Calculated properties

crystal, symmetry, system, functional, remark, result, lab value
calcium hafnium sulfide (Ca6HfS8), Fm-3m, +3% uniaxial deformation along [111], HSE06, -, "computed min. direct gap 3.250 eV; hole effective mass mh* harmonically averaged over directions 0.660 mₑ; total energy per atom referenced to zero strain 5.105 meV/atom; uniaxial stress (+ tensile, − compressive) 2.388 GPa", -
V-Au compound V2Au, C2/m, -, HSE06, -, computed band-gap energy 0.00 eV, -
barium lead oxide (Ba4PbO5), I4/m, -, MACE-MPA-0 (machine-learned potential), -, elastic stiffness coefficient c44 31.49 GPa; VRH Poisson's ratio 0.288; polycrystalline longitudinal elastic wave velocity vl 4.178 km/s; vt (polycrystal) 2.279 km/s; θD from the mean sound velocity 273.6 K, -
LiScZr2O6, R3, -, HSE06, -, ΔHf -3.41 eV atom⁻¹, -
Ca2Rh3Pt, R-3m, at 7.5 GPa, HSE06, -, N(E) within ~0.2 eV of EF 0.362 states/eV per atom, -
PtPdSe3S, P1, -, rev-vdW-DF2, doubtful: it relaxed to a cell whose proportions differ from the given one's by over 8%, ΔHf -0.31 eV atom⁻¹, -
Zr4AuAsO2, P-6m2, -, PBEsol, -, computed band-gap energy 0.00 eV, -
strontium bismuth oxide (SrBiO3), P21/c, -, r2SCAN-L, -, volume per atom 15.6 A^3/atom, volume = 15.38 Å³/atom (diffraction)
Co-Pd-Ni compound CoPdNi3, Imm2, +1.2% uniaxial deformation along [001], MACE-MPA-0 (machine-learned potential), -, "total energy per atom referenced to zero strain 1.028 meV/atom; uniaxial stress (+ tensile, − compressive) 2.232 GPa", -
Ir-Ru-Ni-Al compound IrRuNi4Al6, I4mm, -, PBEsol, -, volume per atom 12.3 A^3/atom, -
NiAs-type ScTe, P63/mmc, "-2.4% strain along [11-20], no Poisson relaxation", HSE06, doubtful, avg. Fermi velocity vF 5.121 10⁵ m/s, -
Au2Ag6P, Immm, -, r2SCAN, -, θD from the mean sound velocity 186.5 K, -
ordered CaMgSi0.5Ge0.5, Pmn21, -, HSE06, -, computed band-gap energy 0.29 eV, -
SnC, P63/mmc, -, HSE06, doubtful: it includes the strain energy of another functional's geometry, ΔHf 1.33 eV atom⁻¹, -
ordered Rb3OCl0.5Br0.5, Cmmm, -, WC, doubtful: it includes the strain energy of another functional's geometry, ΔHf -1.52 eV atom⁻¹, -
Pb3STe2, P3m1, -, MACE-MPA-0 (machine-learned potential), -, volume per atom 41.5 A^3/atom, -